triclinic BaGa₂GeS₆ in P1, No. 1 by DFT-r2SCAN (remark: without LO-TO splitting) → highest-frequency Γ mode without LO–TO splitting 405 cm^-1
cubic MgHf₃N₄ in Pm3̄m, No. 221 by DFT-r2SCAN (remark: without LO-TO splitting) → highest-frequency Γ mode without LO–TO splitting 542 cm^-1
rhombohedral ZnInPS in R3m, No. 160 by DFT-r2SCAN (remark: without LO-TO splitting) → highest-frequency Γ mode without LO–TO splitting 345 cm^-1
monoclinic InCrCl₆ in C2, No. 5 by r2SCAN+U+rVV10 (remark: without LO-TO splitting) → highest-frequency Γ mode without LO–TO splitting 347 cm^-1
hexagonal GeSe by r2SCAN+rVV10 (remark: without LO-TO splitting) → highest-frequency Γ mode without LO–TO splitting 259 cm^-1; vs experiment: highest zone-centre phonon = 269 cm⁻¹ (gamma, hexagonal layered, Raman spectroscopy)
monoclinic Ba₂VO₄ in P2₁/c, No. 14 by r2SCAN+U (remark: without LO-TO splitting) → highest-frequency Γ mode without LO–TO splitting 762 cm^-1
hexagonal Zr₂SbP in P6₃/mmc, No. 194 by DFT-r2SCAN (remark: without LO-TO splitting) → highest-frequency Γ mode without LO–TO splitting 369 cm^-1
tetragonal LiHgPS₄ in I4̄, No. 82 by DFT-r2SCAN (remark: without LO-TO splitting) → highest-frequency Γ mode without LO–TO splitting 543 cm^-1
Sb2TeS2 in C2/m by r2SCAN+rVV10 (remark: without LO-TO splitting) → highest-frequency Γ mode without LO–TO splitting 308 cm^-1
orthorhombic AgMnSnS₄ in Imma, No. 74 by DFT-r2SCAN (remark: without LO-TO splitting) → highest-frequency Γ mode without LO–TO splitting 361 cm^-1
orthorhombic ZrOF₂ in Pca2₁, No. 29 by r2SCAN+rVV10 (remark: without LO-TO splitting) → highest-frequency Γ mode without LO–TO splitting 748 cm^-1
trigonal Ba₂SrO₃ in P3̄m1, No. 164 by DFT-r2SCAN (remark: without LO-TO splitting) → highest-frequency Γ mode without LO–TO splitting 414 cm^-1
monoclinic KZn₄(BO₃)₃ in P2/c, No. 13 by DFT-r2SCAN (remark: without LO-TO splitting) → highest-frequency Γ mode without LO–TO splitting 1402 cm^-1
ZnP3O9 in Cc by DFT-r2SCAN (remark: without LO-TO splitting) → highest-frequency Γ mode without LO–TO splitting 1178 cm^-1
tetragonal Th₂Pd₂In in P4/mbm, No. 127 by DFT-r2SCAN (remark: without LO-TO splitting) → highest-frequency Γ mode without LO–TO splitting 157 cm^-1
monoclinic Bi₂S₃ in C2/m, No. 12 by r2SCAN+rVV10 (remark: without LO-TO splitting) → highest-frequency Γ mode without LO–TO splitting 288 cm^-1
trigonal Ba₂CaSe₃ in P3̄m1, No. 164 by r2SCAN+rVV10 (remark: without LO-TO splitting) → highest-frequency Γ mode without LO–TO splitting 218 cm^-1
cubic TaPtAl in F4̄3m, No. 216 by DFT-r2SCAN (remark: without LO-TO splitting) → highest-frequency Γ mode without LO–TO splitting 290 cm^-1
rhombohedral MgTi₂VO₆ in R3, No. 146 by r2SCAN+U (remark: without LO-TO splitting) → highest-frequency Γ mode without LO–TO splitting 713 cm^-1
inverse spinel Co₂TiO₄ in Imma, No. 74 by r2SCAN+U (remark: without LO-TO splitting) → highest-frequency Γ mode without LO–TO splitting 680 cm^-1; vs experiment: Co2TiO4 (alloy, Fd-3m): highest zone-centre phonon = 701.8 cm⁻¹ (Raman)
trigonal Ba₂HOBr in P3m1, No. 156 by r2SCAN+rVV10 (remark: without LO-TO splitting) → highest-frequency Γ mode without LO–TO splitting 891 cm^-1
trigonal NiGeSbO₆ in P3̄1c, No. 163 by r2SCAN+U (remark: without LO-TO splitting) → highest-frequency Γ mode without LO–TO splitting 727 cm^-1
orthorhombic LiAuS in Fddd, No. 70 by DFT-r2SCAN (remark: without LO-TO splitting) → highest-frequency Γ mode without LO–TO splitting 354 cm^-1
triclinic BiNiO₃ in P1̄, No. 2 by r2SCAN+U (remark: without LO-TO splitting) → highest-frequency Γ mode without LO–TO splitting 559 cm^-1
triclinic AgMg(CO₃)₂ in P1̄, No. 2 by DFT-r2SCAN (remark: without LO-TO splitting) → highest-frequency Γ mode without LO–TO splitting 1515 cm^-1
monoclinic Li₂PbO₃ in C2/c, No. 15 by DFT-r2SCAN (remark: without LO-TO splitting) → highest-frequency Γ mode without LO–TO splitting 629 cm^-1
orthorhombic GaSnSe₃ in Cmc2₁, No. 36 by r2SCAN+rVV10 (remark: has imaginary modes; without LO-TO splitting) → highest-frequency Γ mode without LO–TO splitting 262 cm^-1
cubic Pd₁₆S₇ in I4̄3m, No. 217 by DFT-r2SCAN (remark: without LO-TO splitting) → highest-frequency Γ mode without LO–TO splitting 387 cm^-1
orthorhombic Ca₃BCNCl₂ in Pnma, No. 62 by DFT-r2SCAN (remark: without LO-TO splitting) → highest-frequency Γ mode without LO–TO splitting 1620 cm^-1
orthorhombic CsEr₂Cu₃S₅ in Cmcm, No. 63 by DFT-r2SCAN (remark: has imaginary modes; without LO-TO splitting) → highest-frequency Γ mode without LO–TO splitting 342 cm^-1
orthorhombic CaHfF₆ in Cmme, No. 67 by DFT-r2SCAN (remark: has imaginary modes; without LO-TO splitting) → highest-frequency Γ mode without LO–TO splitting 604 cm^-1
orthorhombic LaScO₃ in Pnma, No. 62 by DFT-r2SCAN (remark: without LO-TO splitting) → highest-frequency Γ mode without LO–TO splitting 669 cm^-1